Simulation summary

FeMg2O4 in C2/m, No. 12 by r²SCANh -> electronic band gap (r2SCANh hybrid meta-GGA) 2.09 eV, offset of the lowest direct bandgap above the fundamental bandgap with the r2SCANh hybrid functional 0.12 eV
LaCoO3 in C2/c by r²SCAN+U -> ΔEf -2.54 eV atom⁻¹ [measured: LaCoO3 (R-3c): formation enthalpy = -1232 kJ/mol (powder, 298.15 K, acid solution calorimetry)]
InLi2Sb in Fm-3m, No. 225 by r²SCAN+rVV10 -> ΔEf -0.43 eV atom⁻¹
GeO2 in C2/m, No. 12 by HSE06 -> calculated energy band gap 3.83 eV [measured: GeO2 (rutile, P42/mnm): optical gap = 5.35 eV (direct-allowed transition)]
SrTl2GeS4 in Cc, No. 9, no spin by r²SCAN+rVV10 -> volume 26.4 Å3/atom
CaSrSb in P4/nmm, No. 129 by r²SCAN+rVV10 -> ΔEf -1.05 eV atom⁻¹
Be4FeV in P-3m1, No. 164 by r2SCAN -> volume 9.2 Å3/atom
OsTiP2 in P21/m, No. 11 by r²SCAN+rVV10 -> volume 14.7 Å3/atom
Mn3Pt5 in Im-3m by r2SCAN -> highest magnetic moment on any atom 4.03 μB, magnetisation μ0M 0.00 T, magnitude of the spin polarisation of the Fermi-level density of states 0.0 %, energy change from FM to the most stable non-FM ordering -139.3 meV per magnetic atom
FeMnLiGe in F-43m, No. 216 by PBE -> magnetic moment 0.00 μB per atom
AcOCl in P4/nmm, No. 129 by r²SCAN+rVV10 -> G-modulus 36 GPa, elastic modulus 94 GPa
SnLaSbO6 in P6322, No. 182 by r2SCAN -> density 6.11 g/cc, energy relative to competing phases -4 meV/atom, cohesive energy Ec 5.32 eV atom⁻¹